Calculated properties

## Co2Pd3Si10 in I4/mmm
r2SCAN+rVV10 results
average volume per atom: 14.3 A^3/atom

## Co4GeSi3 in R3
PET-OMat-S (machine-learned potential) results
average volume per atom: 11.3 A^3/atom

## PtCuSn2 in P-3m1, +2% biaxial strain in the (0001) plane
WC results
average volume per atom: 20.0 A^3/atom

## TaTiSi in P3_212
PBEsol results
average volume per atom: 15.6 A^3/atom

## zinc-blende GaAs in F-43m, -2% biaxial strain in the (001) plane
GFN1-xTB (tight binding) results
average volume per atom: 23.6 A^3/atom
measured: unstrained GaAs (F-43m): volume = 22.59 Å³/atom (diffraction)

## Li3In in Fm-3m
PBE results
average volume per atom: 18.4 A^3/atom

## IrSn2 in Fm-3m, at 4 GPa
PBEsol results
average volume per atom: 20.6 A^3/atom
measured: IrSn2 (Fm-3m) at ambient pressure: volume = 21.22 Å³/atom (diffraction)

## In5GaAsP2Sb3 in Pm
PBE results
average volume per atom: 30.8 A^3/atom

## Li2CrF5 in C2/c
PBE+U results
average volume per atom: 10.9 A^3/atom

## Ti in P6/mmm
PBEsol results
average volume per atom: 16.5 A^3/atom
measured: Ti (P63/mmc): volume = 17.66 Å³/atom (diffraction)

## CuIn2SnO6 in P-6m2, at 20 GPa
PBEsol results
average volume per atom: 11.3 A^3/atom

## HfMo2N3 in P63/mmc
SevenNet-l3i5 (machine-learned potential) results
average volume per atom: 11.0 A^3/atom

## CsSnClI2 in Pmmm
revPBE results
average volume per atom: 46.9 A^3/atom

## GaVC2 in P3m1, +1% biaxial strain in the (0001) plane
PET-OMAD-S (machine-learned potential) results
average volume per atom: 12.0 A^3/atom

## AuCuSbBi in P3m1
PBEsol results
average volume per atom: 21.9 A^3/atom

## Pt5AgCu3Al3 in P2/m
PBEsol results
average volume per atom: 13.8 A^3/atom

## Hg5S4Se in Immm
LDA results
average volume per atom: 20.3 A^3/atom

## WMoS2Se2 in P3m1, +2% biaxial strain in the (0001) plane
PBE+D3(BJ) results
average volume per atom: 19.2 A^3/atom

## InBNAs in P3m1, at 2 GPa
LDA results
average volume per atom: 13.6 A^3/atom

## KLi4NbO5 in P-1, +3% biaxial strain in the (001) plane
PET-OMAD-S+D3(BJ) (machine-learned potential) results
average volume per atom: 10.7 A^3/atom

## Li2Ag3In3 in Cm, +1.5% biaxial strain in the (001) plane
PET-OMAD-S (machine-learned potential) results
average volume per atom: 18.4 A^3/atom

## copper monofluoride (CuF) in I4/mmm
rev-vdW-DF2 results
average volume per atom: 11.9 A^3/atom

## fluorite-type cobalt disilicide in Fm-3m, at 2 GPa
r2SCAN results
average volume per atom: 12.4 A^3/atom
measured: CoSi2 (Fm-3m) at ambient pressure: volume = 12.87 Å³/atom (diffraction)

## InAuO in Cmme
MACE-MPA-0 (machine-learned potential) results
average volume per atom: 21.6 A^3/atom